Calculated properties

molybdenum diarsenide(0 1 0) slab (space group C2/m), 9.8 Å thick film
functional: HSE06 hybrid DFT
theoretical E_gap: 0.00 eV
experimental value: bulk MoAs2 (C2/m): band gap = 0 eV (a metal, no gap)

Mo1 N4 W1 Zn2(11-20) slab (space group P-6m2), 7.2 Å thick film
functional: HISS
remark: doubtful: the run may have ended in a false, metastable or unconverged electronic or spin state
theoretical E_gap: 0.00 eV

Al2 B2 P3 Sb1(11-20) slab (space group R3m), 5.5 Å thick film
functional: DFT-LDA
theoretical E_gap: 0.00 eV

Br6 Fr2 Nb1 (space group Fm-3m)
functional: r2SCAN meta-GGA
theoretical E_gap: 0.00 eV

In3 Ir2, (0001) slab, t ≈ 11 Å, outermost In atoms replaced with Cd
functional: v2-sregTM
theoretical E_gap: 0.00 eV

Hf1 Se2 Te4 Zr2 (space group Cm)
functional: rev-vdW-DF2
theoretical E_gap: 0.00 eV

Pd1 Rh1 Sc2(1 1 0) slab (space group P4/mmm), 6.8 Å thick film
functional: vdW-DF-cx
theoretical E_gap: 0.00 eV

AsSeCl (space group C2/m), sheet, 2 layers
functional: HSE12
theoretical E_gap: 1.93 eV

Pb3 S1 Se1 Te1 (space group C2/m)
functional: HSE06 hybrid DFT
theoretical E_gap: 0.75 eV

Ca1 Ga1 Li1 N2(0 1 0) slab (space group P21/c), 10.3 Å thick film
functional: DFT (PBEsol)
theoretical E_gap: 1.80 eV

MgCd3HgSeTe4 (space group P1)
functional: r²SCANh
theoretical E_gap: 1.58 eV

Ba1 Ge7 P12 (space group R-3)
functional: HSE06 hybrid DFT
theoretical E_gap: 1.64 eV
experimental value: band gap = 1.6 eV (powder, diffuse reflectance)

Ca2Zr3O8 (space group C2/m), (100) surface, 10.5 Å film
functional: SG4
theoretical E_gap: 3.46 eV

Ag1 Au1 In1 Y1(1 1 0) slab (space group F-43m), 7.3 Å thick film
functional: HSE06 hybrid DFT
theoretical E_gap: 0.00 eV

LaCu2Zn4 (space group I4/mmm), (101) surface, 4.0 Å film
functional: r2SCAN meta-GGA
theoretical E_gap: 0.00 eV

ZrGe2O6, (10-11) film, about 12 Å thick (on the ordered crystal's own axes), with S for the outermost O
functional: HSE06 hybrid DFT
theoretical E_gap: 3.84 eV